Relaxed structures from a DFT study of Ag on Si's site in HfSiO4 (I41/amd)

They can include metastable forms and reference structures, such as a clean host or a free molecule. Learned potentials proposed many of the starting structures, and made any amorphous part.

A periodic cell (AgHf16O64Si15, net moment 1 μB), relaxed in HSE06 with forces of up to 0.15 eV/Å left:
96
Lattice="6.5812 -6.5812 5.9708 6.5812 6.5812 5.9708 -6.5812 -6.5812 5.9708" pbc="T T T"
O 1.193 -1.602 2.638
O -1.22 -1.615 2.675
Si 0.002 -1.633 3.742
Hf 3.272 1.649 3.713
O 3.285 -2.841 4.137
O 3.277 -0.423 4.157
O 0.002 -2.877 4.787
O 0.086 -0.484 4.881
Hf -0.004 -4.939 5.22
Si 3.298 -1.643 5.224
O -4.459 -5.029 5.56
O 4.508 -4.888 5.624
O 4.495 1.651 5.628
O -2.066 -4.945 5.654
O 2.081 -4.921 5.661
O 2.071 1.638 5.661
O 2.108 -1.696 6.329
O 4.524 -1.642 6.284
Hf 6.613 -1.588 6.641
Si 3.311 -4.954 6.716
Si -3.311 -4.945 6.699
Hf 0.012 -1.667 6.714
Si 3.293 1.637 6.717
Hf 6.572 4.948 6.727
O 6.935 -3.616 6.795
O 6.477 -6.113 6.934
O -0.005 -6.148 7.112
O -0.002 -3.729 7.121
O 6.565 0.454 7.137
O 6.566 2.875 7.146
O 3.284 -6.17 7.782
O -3.34 -6.136 7.803
O 3.427 -3.768 7.831
O -3.328 -3.722 7.766
O 3.319 0.414 7.784
O 3.3 2.845 7.797
Hf -3.311 -8.214 8.205
Hf 3.283 -8.235 8.208
Si -0.022 -4.941 8.193
Ag 6.215 -4.576 8.206
Hf 3.3 -1.662 8.207
Si 6.58 1.66 8.219
O -1.234 -8.156 8.586
O 1.203 -8.187 8.575
O 5.406 -1.79 8.58
O -1.207 -1.661 8.615
O 1.225 -1.681 8.628
O 7.809 -1.646 8.63
O -1.236 -4.928 9.266
O 1.184 -4.926 9.274
O 5.368 1.641 9.29
O 7.786 1.644 9.3
O 7.751 -4.84 9.477
Si -0.011 -8.17 9.642
O 5.255 -5.297 9.617
Si 0.002 -1.654 9.694
Si 6.593 -1.673 9.695
Hf 3.306 1.626 9.699
Hf 9.863 1.654 9.72
Hf 3.226 -4.973 9.772
O 3.284 -9.459 10.123
O 3.224 -7.041 10.113
O 3.281 -2.886 10.128
O 9.891 -2.858 10.103
O 3.335 -0.47 10.082
O 9.888 -0.43 10.135
O -0.024 -9.401 10.662
O 0.002 -6.975 10.747
O 6.559 -0.443 10.75
O -0.013 -2.856 10.783
O 6.526 -2.87 10.787
O 0.001 -0.433 10.75
Hf 0.037 -11.488 11.116
Si 3.297 -8.239 11.191
Hf -0.03 -4.911 11.192
Si 3.282 -1.66 11.187
Si 9.876 -1.656 11.191
Hf 6.545 -4.98 11.266
O 2.033 -4.945 11.636
O 4.458 -4.92 11.72
O 8.65 -1.668 12.248
O 2.098 -8.166 12.269
O 4.516 -8.227 12.259
O 11.078 -1.671 12.28
O 2.061 -1.638 12.254
O 4.48 -1.646 12.275
Si 3.227 -4.932 12.74
Hf 6.565 -1.644 12.661
O 6.579 -6.164 13.131
O 6.567 -3.713 13.118
O 3.244 -6.146 13.807
O 3.214 -3.709 13.796
Hf 3.292 -8.226 14.174
Si 6.57 -4.932 14.177
O 5.352 -4.929 15.236
O 7.803 -4.94 15.223

A periodic cell (AgHf16O64Si15, charge -1), relaxed in HSE06 with forces of up to 0.16 eV/Å left:
96
Lattice="6.5812 -6.5812 5.9708 6.5812 6.5812 5.9708 -6.5812 -6.5812 5.9708" pbc="T T T"
O 1.196 -1.603 2.636
O -1.231 -1.612 2.683
Si 0.003 -1.63 3.731
Hf 3.184 1.654 3.739
O 3.284 -2.843 4.136
O 3.274 -0.427 4.16
O 0.005 -2.875 4.782
O 0.091 -0.487 4.874
Hf -0.005 -4.939 5.221
Si 3.3 -1.645 5.222
O -4.457 -5.036 5.568
O 4.493 -4.882 5.616
O 4.502 1.65 5.647
O -2.068 -4.947 5.66
O 2.076 -4.922 5.663
O 2.085 1.619 5.731
O 2.112 -1.696 6.325
O 4.523 -1.644 6.283
Hf 6.615 -1.597 6.631
Si 3.307 -4.957 6.718
Si -3.313 -4.946 6.71
Hf 0.013 -1.666 6.702
Si 3.32 1.632 6.748
Hf 6.567 5.035 6.7
O 6.931 -3.602 6.796
O 6.454 -6.142 6.92
O -0.011 -6.15 7.115
O -0.008 -3.735 7.116
O 6.566 0.454 7.142
O 6.565 2.886 7.141
O 3.273 -6.176 7.776
O -3.339 -6.139 7.804
O 3.424 -3.768 7.829
O -3.331 -3.711 7.757
O 3.35 0.406 7.809
O 3.317 2.845 7.82
Hf -3.317 -8.207 8.205
Hf 3.288 -8.234 8.208
Si -0.038 -4.942 8.201
Ag 6.158 -4.519 8.205
Hf 3.306 -1.668 8.207
Si 6.581 1.676 8.21
O -1.235 -8.162 8.588
O 1.203 -8.19 8.575
O 5.407 -1.791 8.582
O -1.207 -1.679 8.592
O 1.233 -1.712 8.603
O 7.815 -1.632 8.636
O -1.247 -4.925 9.271
O 1.184 -4.928 9.269
O 5.373 1.647 9.295
O 7.788 1.649 9.298
O 7.781 -4.821 9.491
Si -0.011 -8.18 9.644
O 5.24 -5.29 9.615
Si 0.007 -1.681 9.664
Si 6.596 -1.67 9.693
Hf 3.303 1.625 9.713
Hf 9.869 1.656 9.715
Hf 3.234 -4.975 9.781
O 3.28 -9.461 10.133
O 3.215 -7.044 10.11
O 3.282 -2.885 10.13
O 9.893 -2.849 10.105
O 3.337 -0.474 10.086
O 9.891 -0.425 10.137
O -0.022 -9.41 10.659
O 0.005 -6.981 10.746
O 0.02 -0.446 10.68
O 6.557 -0.438 10.748
O -0.011 -2.863 10.765
O 6.524 -2.856 10.795
Hf 0.029 -11.533 11.158
Si 3.295 -8.237 11.191
Hf 6.589 -4.971 11.224
Hf -0.041 -4.9 11.191
Si 3.284 -1.662 11.19
Si 9.872 -1.652 11.192
O 2.039 -4.948 11.636
O 4.468 -4.921 11.724
O 4.518 -8.222 12.249
O 8.645 -1.668 12.246
O 2.102 -8.156 12.271
O 11.069 -1.674 12.278
O 2.066 -1.635 12.251
O 4.482 -1.647 12.276
Si 3.237 -4.932 12.738
Hf 6.563 -1.649 12.666
O 6.588 -6.173 13.13
O 6.577 -3.715 13.12
O 3.247 -6.147 13.807
O 3.218 -3.708 13.795
Hf 3.291 -8.232 14.174
Si 6.578 -4.939 14.176
O 5.353 -4.937 15.232
O 7.812 -4.948 15.223

A periodic cell (AgHf16O64Si15, charge -2, net moment 1 μB), relaxed in HSE06 with forces of up to 0.13 eV/Å left:
96
Lattice="6.5812 -6.5812 5.9708 6.5812 6.5812 5.9708 -6.5812 -6.5812 5.9708" pbc="T T T"
O 1.203 -1.615 2.645
O -1.234 -1.613 2.686
Si 0.002 -1.637 3.727
Hf 3.165 1.646 3.76
O 3.285 -2.849 4.145
O 3.288 -0.436 4.16
O 0.002 -2.885 4.777
O 0.085 -0.503 4.879
Hf 0.001 -4.945 5.22
Si 3.296 -1.648 5.223
O -4.44 -5.029 5.562
O 4.497 -4.89 5.629
O -2.058 -4.945 5.664
O 2.081 -4.93 5.659
O 4.508 1.648 5.658
O 2.085 1.628 5.761
O 2.104 -1.682 6.319
O 4.513 -1.648 6.287
Hf 6.607 -1.622 6.607
Si 3.307 -4.95 6.728
Si -3.306 -4.945 6.714
Hf 0.01 -1.666 6.699
Hf 6.574 5.054 6.681
O 6.948 -3.56 6.755
Si 3.327 1.638 6.759
O 6.548 -6.177 6.898
O -0.002 -6.15 7.111
O 0.001 -3.739 7.115
O 6.576 0.451 7.138
O 6.567 2.881 7.144
O 3.275 -6.176 7.774
O -3.328 -6.146 7.796
O -3.331 -3.709 7.755
O 3.358 -3.75 7.821
O 3.35 0.412 7.818
O 3.333 2.853 7.829
Hf -3.322 -8.203 8.205
Hf 3.292 -8.223 8.21
Si -0.029 -4.946 8.205
Ag 6.123 -4.484 8.205
Hf 3.306 -1.667 8.207
Si 6.585 1.668 8.206
O 1.203 -8.181 8.565
O -1.239 -8.142 8.565
O -1.215 -1.695 8.582
O 1.227 -1.713 8.593
O 5.388 -1.721 8.59
O 7.814 -1.637 8.638
O -1.242 -4.928 9.268
O 1.187 -4.938 9.274
O 5.377 1.638 9.296
O 7.789 1.64 9.301
O 7.815 -4.911 9.513
Si -0.019 -8.169 9.625
O 5.198 -5.308 9.657
Si 0 -1.688 9.652
Si 6.589 -1.668 9.684
Hf 3.305 1.628 9.713
Hf 9.875 1.653 9.725
Hf 3.261 -4.968 9.806
O 3.278 -9.46 10.137
O 3.195 -7.048 10.109
O 3.286 -2.875 10.125
O 9.888 -2.85 10.107
O 3.322 -0.466 10.093
O 9.891 -0.429 10.136
O -0.056 -9.409 10.61
O 0.01 -0.447 10.65
O 0 -6.98 10.735
O -0.01 -2.869 10.754
O 6.529 -2.859 10.782
O 6.568 -0.443 10.752
Hf 0.042 -11.526 11.189
Si 3.291 -8.233 11.191
Hf 6.583 -4.985 11.193
Hf -0.038 -4.904 11.192
Si 3.287 -1.658 11.188
Si 9.873 -1.653 11.191
O 2.037 -4.943 11.647
O 4.467 -4.887 11.773
O 4.517 -8.221 12.245
O 8.649 -1.67 12.246
O 2.105 -8.137 12.272
O 11.07 -1.669 12.275
O 2.074 -1.649 12.251
O 4.487 -1.647 12.267
Hf 6.566 -1.656 12.656
Si 3.227 -4.924 12.758
O 6.584 -6.176 13.131
O 6.58 -3.709 13.125
O 3.238 -6.146 13.818
O 3.199 -3.704 13.817
Hf 3.28 -8.234 14.172
Si 6.576 -4.938 14.177
O 5.347 -4.941 15.228
O 7.814 -4.944 15.222

A periodic cell (AgHf16O64Si15, charge -3), relaxed in HSE06 with forces of up to 0.10 eV/Å left:
96
Lattice="6.5812 -6.5812 5.9708 6.5812 6.5812 5.9708 -6.5812 -6.5812 5.9708" pbc="T T T"
O 1.209 -1.63 2.65
O -1.237 -1.625 2.691
Si 0.004 -1.648 3.725
Hf 3.154 1.645 3.772
O 3.28 -2.853 4.153
O 3.304 -0.441 4.16
O 0.001 -2.898 4.775
O 0.109 -0.529 4.888
Hf 0.01 -4.955 5.22
Si 3.295 -1.65 5.226
O -4.419 -5.025 5.557
O 2.084 -4.946 5.646
O 4.493 -4.89 5.634
O -2.047 -4.945 5.665
O 4.518 1.647 5.669
O 2.089 1.642 5.772
O 2.099 -1.665 6.314
O 4.504 -1.662 6.296
Hf 6.601 -1.659 6.607
Si -3.295 -4.944 6.717
Si 3.3 -4.941 6.73
O 7.013 -3.544 6.747
Hf 0.012 -1.666 6.705
Hf 6.576 5.065 6.668
Si 3.332 1.647 6.762
O 6.619 -6.203 6.896
O 0.006 -6.155 7.112
O 0.014 -3.743 7.118
O 6.598 0.447 7.126
O 6.575 2.873 7.146
O -3.316 -6.151 7.789
O 3.273 -6.172 7.77
O -3.315 -3.705 7.753
O 3.242 -3.727 7.802
O 3.342 0.419 7.819
O 3.342 2.863 7.833
Hf -3.322 -8.201 8.206
Hf 3.29 -8.215 8.209
Si -0.017 -4.952 8.211
Ag 5.953 -4.35 8.217
Hf 3.3 -1.66 8.206
Si 6.59 1.655 8.2
O 1.199 -8.188 8.568
O -1.242 -8.14 8.558
O -1.224 -1.707 8.576
O 1.22 -1.699 8.594
O 5.367 -1.611 8.607
O 7.813 -1.633 8.643
O 1.192 -4.96 9.284
O -1.234 -4.935 9.265
O 5.38 1.626 9.293
O 7.793 1.628 9.299
O 7.84 -4.969 9.515
Si -0.028 -8.174 9.624
Si -0.01 -1.692 9.649
O 5.177 -5.432 9.687
Si 6.58 -1.663 9.68
Hf 3.303 1.629 9.707
Hf 9.886 1.65 9.724
Hf 3.301 -4.962 9.802
O 3.278 -9.459 10.142
O 3.161 -7.053 10.104
O 3.303 -2.862 10.11
O 9.882 -2.85 10.11
O 3.303 -0.456 10.102
O 9.891 -0.43 10.13
O -0.089 -9.418 10.597
O -0.014 -0.449 10.638
O -0.007 -6.989 10.734
O -0.007 -2.878 10.742
O 6.529 -2.857 10.777
O 6.581 -0.447 10.764
Hf 6.586 -5.001 11.143
Hf 0.056 -11.527 11.242
Si 3.285 -8.228 11.19
Hf -0.027 -4.915 11.19
Si 3.29 -1.656 11.186
Si 9.873 -1.651 11.19
O 2.049 -4.936 11.645
O 4.478 -4.816 11.785
O 4.519 -8.213 12.234
O 2.08 -1.667 12.249
O 8.651 -1.666 12.248
O 2.11 -8.127 12.28
O 11.071 -1.659 12.273
O 4.492 -1.643 12.261
Hf 6.57 -1.668 12.655
Si 3.234 -4.906 12.756
O 6.577 -6.176 13.126
O 6.593 -3.702 13.134
O 3.252 -6.14 13.806
O 3.187 -3.699 13.83
Hf 3.273 -8.232 14.172
Si 6.578 -4.939 14.177
O 5.341 -4.943 15.219
O 7.816 -4.948 15.226

A periodic cell (AgHf16O64Si15, charge +1), relaxed in DD-RSH-CAM with forces of up to 0.11 eV/Å left:
96
Lattice="6.5812 -6.5812 5.9708 6.5812 6.5812 5.9708 -6.5812 -6.5812 5.9708" pbc="T T T"
O -1.195 -1.661 2.631
O 1.179 -1.582 2.623
Si -0.006 -1.639 3.733
O 1.403 1.37 3.682
Hf 3.378 1.579 3.885
O 3.279 -2.88 4.134
O 3.347 -0.488 4.162
O 0.02 -2.876 4.773
O -0.044 -0.5 4.869
Hf 0.026 -4.933 5.221
Si 3.278 -1.689 5.225
O -4.547 -5.053 5.628
O 4.521 -5.007 5.588
O 2.116 -4.937 5.641
O -2.105 -4.898 5.664
O 4.56 1.629 5.69
O 2.145 1.634 5.802
O 2.082 -1.672 6.314
O 4.486 -1.652 6.279
Hf 6.551 -1.578 6.594
Si -3.331 -4.996 6.7
Si 3.345 -4.958 6.704
O 6.546 -3.6 6.657
Hf -0.003 -1.651 6.73
Hf 6.571 4.775 6.737
Si 3.373 1.632 6.799
O 0.005 -6.115 7.083
O 0.009 -3.712 7.125
O 6.6 0.447 7.122
O 6.603 2.818 7.141
O -3.267 -6.169 7.79
O 3.295 -6.158 7.785
O -3.606 -3.779 7.775
O 3.347 -3.757 7.787
O 3.389 2.847 7.846
O 3.378 0.421 7.851
Ag 7.424 -4.396 8.087
Hf -3.282 -8.237 8.192
Hf 3.285 -8.228 8.201
Si 0.007 -4.928 8.177
Hf 3.296 -1.671 8.216
Si 6.593 1.608 8.227
O 5.867 -5.471 8.25
O -1.212 -8.12 8.517
O 1.212 -8.121 8.536
O 5.375 -1.669 8.584
O 7.775 -1.719 8.583
O -1.209 -1.603 8.668
O 1.195 -1.587 8.669
O -1.193 -4.906 9.251
O 1.2 -4.937 9.263
O 5.4 1.625 9.306
O 7.801 1.618 9.284
O 5.337 -5.1 9.443
Si -0.009 -8.112 9.572
Hf 3.248 -4.956 9.702
Si 6.568 -1.677 9.662
Hf 3.319 1.624 9.716
Hf 9.862 1.625 9.693
Si -0.005 -1.577 9.753
O 3.256 -9.452 10.129
O 3.296 -7.044 10.114
O 3.254 -2.869 10.103
O 9.913 -2.88 10.106
O 3.299 -0.458 10.13
O 9.851 -0.468 10.097
O -0.032 -9.365 10.527
O -0.017 -6.964 10.712
O 6.586 -2.899 10.714
O 6.587 -0.466 10.739
O 0.002 -2.836 10.787
O -0.012 -0.408 10.912
Hf -0.025 -11.373 10.984
Si 3.282 -8.243 11.194
Hf 6.639 -4.99 11.236
Hf 0.036 -4.925 11.166
Si 3.27 -1.671 11.185
Si 9.887 -1.673 11.177
O 2.082 -4.941 11.605
O 4.495 -4.931 11.603
O 2.063 -8.184 12.239
O 4.483 -1.685 12.237
O 8.682 -1.686 12.241
O 4.469 -8.295 12.304
O 2.065 -1.662 12.272
O 11.093 -1.656 12.262
Hf 6.582 -1.635 12.612
Si 3.3 -4.938 12.676
O 6.583 -6.142 13.095
O 6.592 -3.704 13.075
O 3.283 -6.149 13.75
O 3.272 -3.74 13.754
Si 6.596 -4.913 14.122
Hf 3.284 -8.206 14.175
O 5.374 -4.925 15.176
O 7.804 -4.92 15.19

A periodic cell (AgHf16O64Si15, net moment 1 μB), relaxed in DD-RSH-CAM:
96
Lattice="6.5812 -6.5812 5.9708 6.5812 6.5812 5.9708 -6.5812 -6.5812 5.9708" pbc="T T T"
O 1.187 -1.61 2.643
O -1.21 -1.625 2.672
Si 0.001 -1.637 3.741
Hf 3.305 1.646 3.717
O 3.287 -2.836 4.141
O 3.284 -0.433 4.155
O 0.002 -2.872 4.788
O 0.068 -0.492 4.875
Hf -0.003 -4.94 5.22
Si 3.299 -1.644 5.223
O -4.451 -5.011 5.566
O 4.503 -4.894 5.632
O 4.489 1.647 5.632
O -2.071 -4.945 5.653
O 2.091 -4.923 5.663
O 2.078 1.634 5.652
O 2.114 -1.689 6.324
O 4.515 -1.638 6.281
Hf 6.613 -1.59 6.625
Si 3.311 -4.956 6.72
Si -3.306 -4.944 6.7
Hf 0.01 -1.665 6.716
Si 3.287 1.636 6.714
Hf 6.574 4.915 6.724
O 6.902 -3.605 6.781
O 6.49 -6.132 6.913
O -0.001 -6.137 7.111
O 0.003 -3.734 7.125
O 6.568 0.457 7.137
O 6.57 2.856 7.148
O 3.287 -6.166 7.781
O -3.333 -6.13 7.799
O 3.425 -3.772 7.827
O -3.318 -3.733 7.769
O 3.309 0.422 7.782
O 3.293 2.837 7.792
Hf -3.307 -8.217 8.205
Hf 3.285 -8.233 8.202
Si -0.011 -4.94 8.192
Ag 6.157 -4.518 8.206
Hf 3.3 -1.662 8.206
Si 6.578 1.649 8.22
O -1.223 -8.153 8.578
O 1.198 -8.18 8.569
O 5.411 -1.788 8.585
O -1.198 -1.655 8.62
O 1.216 -1.671 8.63
O 7.804 -1.649 8.631
O -1.218 -4.931 9.263
O 1.182 -4.929 9.275
O 5.372 1.636 9.286
O 7.776 1.639 9.3
O 7.77 -4.853 9.498
Si -0.009 -8.163 9.631
O 5.243 -5.263 9.631
Si 6.594 -1.673 9.692
Si 0.002 -1.648 9.697
Hf 3.304 1.629 9.696
Hf 9.864 1.652 9.729
Hf 3.229 -4.975 9.786
O 3.289 -9.45 10.121
O 3.231 -7.049 10.118
O 3.276 -2.877 10.131
O 9.897 -2.854 10.105
O 3.328 -0.475 10.088
O 9.889 -0.441 10.139
O -0.019 -9.385 10.644
O 0.004 -6.978 10.736
O 6.561 -0.452 10.748
O -0.009 -2.851 10.779
O 6.533 -2.865 10.78
O 0.004 -0.44 10.759
Hf 0.039 -11.469 11.112
Si 3.299 -8.242 11.191
Hf -0.031 -4.912 11.191
Si 3.282 -1.66 11.189
Si 9.879 -1.659 11.191
Hf 6.526 -4.982 11.27
O 2.035 -4.947 11.646
O 4.442 -4.925 11.738
O 8.66 -1.669 12.243
O 2.107 -8.174 12.264
O 4.507 -8.231 12.261
O 11.073 -1.677 12.277
O 2.071 -1.645 12.256
O 4.474 -1.648 12.27
Hf 6.568 -1.644 12.653
Si 3.22 -4.934 12.752
O 6.576 -6.154 13.131
O 6.566 -3.721 13.117
O 3.237 -6.14 13.814
O 3.21 -3.72 13.804
Hf 3.29 -8.227 14.18
Si 6.567 -4.929 14.177
O 5.359 -4.927 15.236
O 7.792 -4.937 15.222

A periodic cell (AgHf16O64Si15, charge -1), relaxed in DD-RSH-CAM:
96
Lattice="6.5812 -6.5812 5.9708 6.5812 6.5812 5.9708 -6.5812 -6.5812 5.9708" pbc="T T T"
O 1.189 -1.604 2.638
O -1.222 -1.614 2.681
Si 0.002 -1.632 3.729
Hf 3.19 1.656 3.749
O 3.285 -2.836 4.139
O 3.274 -0.435 4.16
O 0.004 -2.867 4.78
O 0.079 -0.492 4.869
Hf -0.005 -4.938 5.22
Si 3.3 -1.645 5.221
O -4.451 -5.023 5.572
O 4.483 -4.888 5.618
O -2.076 -4.946 5.661
O 2.081 -4.922 5.665
O 2.096 1.617 5.737
O 4.498 1.648 5.653
O 2.119 -1.691 6.321
O 4.515 -1.641 6.281
Hf 6.614 -1.594 6.622
Si 3.304 -4.957 6.718
Si -3.312 -4.945 6.712
Hf 0.011 -1.664 6.699
Hf 6.564 5.03 6.692
O 6.904 -3.609 6.792
Si 3.323 1.631 6.752
O 6.449 -6.145 6.907
O -0.011 -6.142 7.116
O -0.007 -3.741 7.117
O 6.567 0.458 7.144
O 6.565 2.872 7.142
O 3.276 -6.168 7.776
O -3.338 -6.132 7.803
O 3.424 -3.774 7.825
O -3.33 -3.72 7.759
O 3.349 0.414 7.812
O 3.319 2.838 7.821
Hf -3.317 -8.207 8.205
Hf 3.29 -8.233 8.204
Si -0.033 -4.941 8.201
Ag 6.166 -4.527 8.205
Hf 3.304 -1.666 8.206
Si 6.58 1.671 8.211
O -1.225 -8.164 8.587
O 1.197 -8.188 8.577
O 5.413 -1.789 8.586
O -1.199 -1.681 8.591
O 1.224 -1.711 8.6
O 7.806 -1.637 8.635
O -1.234 -4.926 9.269
O 1.18 -4.929 9.267
O 5.38 1.646 9.295
O 7.78 1.649 9.296
O 7.784 -4.813 9.504
Si -0.011 -8.179 9.643
O 5.247 -5.265 9.62
Si 0.007 -1.684 9.66
Si 6.596 -1.666 9.693
Hf 3.303 1.627 9.712
Hf 9.869 1.655 9.718
Hf 3.233 -4.976 9.789
O 3.282 -9.45 10.132
O 3.224 -7.05 10.114
O 3.279 -2.877 10.131
O 9.89 -2.842 10.109
O 3.331 -0.48 10.091
O 9.886 -0.433 10.137
O -0.019 -9.399 10.658
O 0.005 -6.986 10.741
O 0.022 -0.458 10.674
O 6.559 -0.443 10.746
O -0.01 -2.859 10.759
O 6.529 -2.844 10.793
Hf 0.028 -11.538 11.154
Si 3.295 -8.238 11.191
Hf 6.596 -4.971 11.229
Hf -0.043 -4.9 11.191
Si 3.283 -1.662 11.191
Si 9.87 -1.65 11.191
O 2.044 -4.948 11.641
O 4.456 -4.924 11.725
O 8.653 -1.665 12.245
O 2.107 -8.166 12.268
O 4.507 -8.225 12.251
O 11.062 -1.671 12.274
O 2.073 -1.635 12.251
O 4.475 -1.648 12.273
Si 3.237 -4.932 12.739
Hf 6.565 -1.649 12.664
O 6.588 -6.165 13.13
O 6.577 -3.723 13.121
O 3.245 -6.139 13.806
O 3.221 -3.717 13.796
Hf 3.291 -8.233 14.178
Si 6.578 -4.94 14.177
O 5.362 -4.938 15.232
O 7.803 -4.948 15.223

A periodic cell (AgHf16O64Si15, charge -2, net moment 1 μB), relaxed in DD-RSH-CAM with forces of up to 0.22 eV/Å left:
96
Lattice="6.5812 -6.5812 5.9708 6.5812 6.5812 5.9708 -6.5812 -6.5812 5.9708" pbc="T T T"
O 1.196 -1.615 2.647
O -1.225 -1.612 2.685
Si 0.001 -1.637 3.726
Hf 3.173 1.646 3.772
O 3.287 -2.842 4.148
O 3.288 -0.444 4.16
O 0.001 -2.875 4.777
O 0.071 -0.509 4.875
Hf 0.001 -4.943 5.221
Si 3.297 -1.647 5.223
O -4.434 -5.015 5.566
O 4.486 -4.897 5.628
O -2.068 -4.944 5.664
O 2.087 -4.928 5.663
O 4.506 1.647 5.665
O 2.099 1.626 5.771
O 2.11 -1.68 6.313
O 4.505 -1.64 6.283
Hf 6.607 -1.621 6.593
Si -3.306 -4.944 6.715
Si 3.306 -4.95 6.727
O 6.908 -3.56 6.73
Hf 0.01 -1.663 6.702
Hf 6.573 5.046 6.668
Si 3.332 1.637 6.764
O 6.544 -6.184 6.877
O -0.003 -6.141 7.109
O 0 -3.744 7.113
O 6.575 0.456 7.143
O 6.568 2.866 7.147
O 3.279 -6.168 7.771
O -3.328 -6.139 7.793
O 3.364 -3.757 7.817
O -3.331 -3.718 7.756
O 3.354 0.419 7.822
O 3.337 2.845 7.831
Hf -3.321 -8.203 8.207
Hf 3.294 -8.221 8.205
Si -0.025 -4.944 8.201
Ag 6.14 -4.501 8.206
Hf 3.307 -1.669 8.205
Si 6.583 1.663 8.21
O 1.197 -8.175 8.563
O -1.229 -8.141 8.563
O -1.207 -1.699 8.581
O 1.219 -1.716 8.591
O 5.395 -1.726 8.594
O 7.807 -1.641 8.64
O -1.228 -4.929 9.264
O 1.183 -4.936 9.268
O 5.382 1.638 9.298
O 7.78 1.641 9.302
O 7.823 -4.906 9.534
Si -0.018 -8.164 9.62
Si 0.001 -1.693 9.647
O 5.198 -5.269 9.682
Si 6.588 -1.668 9.684
Hf 3.301 1.629 9.711
Hf 9.875 1.651 9.728
Hf 3.258 -4.968 9.818
O 3.282 -9.45 10.136
O 3.208 -7.055 10.113
O 3.279 -2.866 10.128
O 9.888 -2.844 10.111
O 3.319 -0.472 10.098
O 9.888 -0.437 10.138
O -0.05 -9.396 10.6
O 0.013 -0.46 10.64
O 0.002 -6.982 10.727
O -0.008 -2.867 10.747
O 6.566 -0.449 10.748
O 6.535 -2.847 10.784
Hf 0.038 -11.531 11.179
Si 3.292 -8.235 11.191
Hf 6.588 -4.981 11.203
Hf -0.038 -4.905 11.191
Si 3.286 -1.658 11.189
Si 9.873 -1.653 11.191
O 2.04 -4.945 11.655
O 4.453 -4.894 11.783
O 4.507 -8.225 12.246
O 8.657 -1.667 12.243
O 2.112 -8.15 12.269
O 11.063 -1.669 12.271
O 2.083 -1.649 12.253
O 4.48 -1.649 12.264
Hf 6.569 -1.655 12.655
Si 3.221 -4.926 12.763
O 6.583 -6.166 13.131
O 6.58 -3.716 13.127
O 3.231 -6.14 13.82
O 3.198 -3.714 13.82
Hf 3.278 -8.237 14.177
Si 6.576 -4.938 14.176
O 5.355 -4.942 15.226
O 7.805 -4.944 15.222

A periodic cell (AgHf16O64Si15, charge -3), relaxed in DD-RSH-CAM:
96
Lattice="6.5812 -6.5812 5.9708 6.5812 6.5812 5.9708 -6.5812 -6.5812 5.9708" pbc="T T T"
O -1.228 -1.623 2.691
O 1.202 -1.63 2.653
Si 0.004 -1.647 3.724
Hf 3.156 1.643 3.78
O 3.284 -2.846 4.156
O 3.303 -0.45 4.161
O 0.001 -2.889 4.773
O 0.093 -0.534 4.883
Hf 0.008 -4.952 5.22
Si 3.295 -1.65 5.226
O -4.412 -5.019 5.56
O 4.483 -4.895 5.634
O -2.055 -4.945 5.668
O 2.089 -4.943 5.652
O 4.514 1.646 5.675
O 2.105 1.639 5.785
O 2.107 -1.665 6.311
O 4.498 -1.653 6.292
Hf 6.604 -1.658 6.591
Si -3.297 -4.944 6.717
Si 3.3 -4.942 6.731
O 6.986 -3.539 6.714
Hf 0.011 -1.664 6.7
Hf 6.578 5.062 6.66
Si 3.337 1.645 6.77
O 6.615 -6.21 6.87
O 0.006 -6.144 7.112
O 0.012 -3.749 7.118
O 6.593 0.453 7.132
O 6.574 2.861 7.149
O 3.277 -6.166 7.767
O -3.316 -6.145 7.786
O -3.317 -3.714 7.752
O 3.265 -3.735 7.799
O 3.349 0.426 7.825
O 3.346 2.854 7.836
Hf -3.325 -8.199 8.206
Hf 3.294 -8.211 8.21
Si -0.015 -4.95 8.208
Ag 5.982 -4.367 8.212
Hf 3.303 -1.664 8.206
Si 6.588 1.653 8.203
O 1.193 -8.177 8.562
O -1.235 -8.131 8.55
O -1.216 -1.71 8.573
O 1.212 -1.707 8.587
O 5.374 -1.63 8.611
O 7.807 -1.637 8.646
O 1.186 -4.954 9.28
O -1.223 -4.935 9.263
O 5.386 1.627 9.293
O 7.782 1.63 9.3
O 7.847 -4.968 9.541
Si -0.028 -8.165 9.612
Si -0.008 -1.698 9.641
O 5.174 -5.384 9.711
Si 6.581 -1.663 9.679
Hf 3.302 1.629 9.711
Hf 9.886 1.65 9.729
Hf 3.297 -4.964 9.82
O 3.28 -9.451 10.143
O 3.176 -7.06 10.109
O 3.295 -2.857 10.116
O 9.884 -2.843 10.113
O 3.303 -0.465 10.104
O 9.889 -0.439 10.134
O -0.09 -9.399 10.578
O -0.008 -0.465 10.626
O -0.004 -6.99 10.725
O -0.007 -2.875 10.736
O 6.533 -2.846 10.777
O 6.579 -0.452 10.759
Hf 6.586 -4.999 11.149
Hf 0.055 -11.528 11.235
Si 3.287 -8.231 11.19
Hf -0.029 -4.914 11.191
Si 3.29 -1.657 11.186
Si 9.873 -1.652 11.191
O 2.048 -4.94 11.656
O 4.458 -4.827 11.805
O 4.51 -8.217 12.235
O 2.089 -1.667 12.248
O 8.66 -1.666 12.245
O 2.118 -8.133 12.275
O 11.063 -1.662 12.27
O 4.484 -1.645 12.257
Hf 6.57 -1.667 12.652
Si 3.223 -4.909 12.769
O 6.579 -6.167 13.128
O 6.591 -3.709 13.135
O 3.24 -6.135 13.815
O 3.182 -3.707 13.836
Hf 3.269 -8.236 14.172
Si 6.577 -4.937 14.177
O 5.348 -4.945 15.218
O 7.807 -4.946 15.225
